When bulk SnTe (Fm-3m) is measured, the band gap is 0.2 eV. When a (11-20)-oriented surface of SnTe (space group P6_3/mmc) (slab thickness = 10.8 Å) is calculated with PBEsol, the theoretical band gap is 0.00 eV.

We ran MS0 on the (001) surface of Nb5Se4 (space group I4/m) (3.4 Å film) and found that its work function is 3.88 eV.

We ran HSE03 on Ga4BNP4 (space group Cm) and found that its theoretical smallest direct gap is 1.360 eV and its hole mass (harmonic mean over directions) is 0.259 m_e.

When MoPd2 (space group Cmcm) is calculated with r²SCAN+rVV10, the theoretical band gap is 0.00 eV.

We ran PBEsol on the point defect Vac_{V}^0 in alpha-VLi7N4 (48-atom supercell, referenced to the pure elements) and found that its formation energy is 12.42 eV.

When the point defect V_{N}^0 (site 1 of 4) in Al5GaN4P2 (space group P3m1) (36-site supercell) is calculated with PBEsol (remark: doubtful), the net spin moment of the cell is 0.176 μB and the largest spin moment on one atom is 0.007 μB.

When the point defect Cu_{Pt}^0 (next to 2 Cu and 10 Pt) in CuPt8 (space group I4/mmm) (27-site supercell) is calculated with HSE06, the density of states within about 0.4 eV of the Fermi level is 0.750 states/eV per atom.

When a (010)-oriented surface of Ga2Ba3Ge2 (space group Immm) (slab thickness = 5.0 Å) is calculated with PBEsol, the surface energy is 0.69 J/m².

When a (110)-oriented surface of AlMo4Nb5 (space group P4/mmm) (slab thickness = 6.9 Å) is calculated with r2SCAN, the surface energy is 2.62 J/m².

We ran r2SCAN on Au substituting for Cu in Ir4Cu3O12 (space group Im-3) (1 in 6) and found that its lattice constant a is 7.401 Å, its mean distance from the doped site to its 4 nearest neighbours is 1.964 Å and its change in volume per atom is 1.670 %.

When the point defect Cd_{Hg} in GaHg2AgTe4 (space group I-42m) (1 out of 8) is calculated with r²SCAN+D4+SOC (remark: doubtful: it includes the strain energy of another functional's geometry), the substitution energy is -0.62 eV.

When the point defect Se_{Te} (3-fold site) in sulphotsumoite (Bi3Te2S) (1 out of 16) is calculated with HSE06+D3(BJ), the theoretical gap between filled and empty levels is 0.067 eV.